First-principles data

LaMnO3 (space group R-3c)
functional: r2SCAN
formation energy from the elements: -3.0 eV atom⁻¹
experimental value: LaMnO3 (Pnma): formation enthalpy -1425 kJ/mol (298.15 K, experimental standard enthalpy)

FeRh2Ge, (100) film, slab thickness of about 8 Å, indexed in the ordered cell, Fe atoms nearest the surface replaced with Co
functional: HSE12
remark: doubtful
work function: 4.5 eV

H2CdO2 (space group Cm), Ga substituting for Cd, 1 in 6
functional: HSE06
computed maximum gap around the Fermi energy: 3.094 eV
computed gap between the highest occupied and lowest unoccupied levels: 0.000 eV
experimental value: H2CdO2 (P-3m1): band gap 4.45 eV (nanostructure, 40 nm, optical absorption)

Nb2CuCS2 (space group P3m1, #156), Ta_Nb (3-fold site), 1-in-8 replacement
functional: PBEsol
density of states within about 0.4 eV of the Fermi energy: 0.279 states/eV per atom

CoPt4Ni(110) slab (space group P4/mmm, #123), 3.8 Å thin film
functional: PBEsol
mean NN distance: 2.491 angstrom
film thickness measured between the outermost atomic centers: 1.869 angstrom
smallest interatomic separation: 2.462 angstrom

TiZnGa (space group P63/mmc), (11-20) surface, 8.4 Å film
functional: r2SCAN
density of states within about 0.2 eV of the Fermi energy: 0.616 states/eV per atom

K2BeGeTe4 (space group I-4, #82)
functional: RS-DDH
computed maximum gap around the Fermi energy: 1.915 eV
computed gap between the highest occupied and lowest unoccupied levels: 1.915 eV

NaSrAs(110) slab (space group F-43m, #216), 15.1 Å thin film
functional: PBEsol
surface energy per unit area: 0.6 J m-2

Cs3KAu4 (space group Im-3m, #229)
functional: AM05
formation energy from the elements: -0.2 eV atom⁻¹

Sn2ZrF8 (space group C2/m, #12), sheet, thickness of 2 layers
functional: HISS
remark: doubtful
harmonic mean of the directional hole effective masses: 2.118 m_e

YSc4Hf(010) slab (space group Amm2, #38), 9.8 Å thin film
functional: PBEsol
work function: 3.1 eV

Li4Tl2Al2SeS7 (space group P1)
functional: PBEsol
mean nearest-neighbour (NN) distance of sulfur for a coordination number of 4: 2.417 angstrom

LaAgCuGe2 (space group I-4m2, #119)
functional: PBEsol
K0: 99 GPa

NbMo4(010) slab (space group Fmmm, #69), 4.5 Å thin film
functional: PBEsol
surface energy per unit area: 2.9 J m-2

LaCoPO (space group P4/nmm), (100) surface, 3.9 Å film
functional: PBEsol
surface energy per unit area: 1.1 J m-2

Cs3KAg2SbAs (space group Pm, #6)
functional: HSE06
density: 4.559 g/cc
mean NN distance: 3.146 angstrom
lattice parameter a: 6.748 angstrom
lattice parameter b: 6.645 angstrom
c: 7.217 angstrom
conventional-cell β: 106.9 degrees

Ti2Ni(101) slab (space group I4/mcm, #140), 13.2 Å thin film
functional: PBEsol
density of states within about 0.2 eV of the Fermi energy: 1.467 states/eV per atom

ZrNb2WN4(11-20) slab (space group P3m1, #156), 5.9 Å thin film
functional: r2SCAN
mean NN distance: 2.059 angstrom
film thickness measured between the outermost atomic centers: 4.649 angstrom
smallest interatomic separation: 1.987 angstrom

orthorhombic perovskite calcium zirconium trioxide, Si_O (3-fold site), 1-in-24 replacement
functional: OFR2
total spin magnetic moment of the cell: 2 μ_B
highest spin magnetic moment among all atomic sites: 0.478 μ_B

AgC4N3 (silver(I) tricyanomethanide) (space group Ima2, #46), Pt_Ag, 1-in-6 replacement
functional: DD-r2SCANH
computed gap between the highest occupied and lowest unoccupied levels: 3.623 eV
total spin magnetic moment of the cell: 1 μ_B
highest spin magnetic moment among all atomic sites: 0.442 μ_B

Co3Al (space group Fm-3m, #225), Ir_Co (next to 4 Al and 4 Co), 1-in-24 replacement
functional: r2SCAN
substitution energy: -0.4 eV

RuIrCo3, (010) film, about 7 Å thick (on the ordered crystal's own axes)
functional: r2SCAN
remark: doubtful
work function: 4.7 eV

ZnGa2O4 (zinc gallium oxide) (space group I41/amd, #141), Ag_Ga, 1-in-8 replacement
functional: r2SCAN
substitution energy: 6.0 eV

InGaN2 (space group Cm, #8), As_N (site 8 of 8), 1-in-16 replacement
functional: PBEsol
substitution energy: 1.9 eV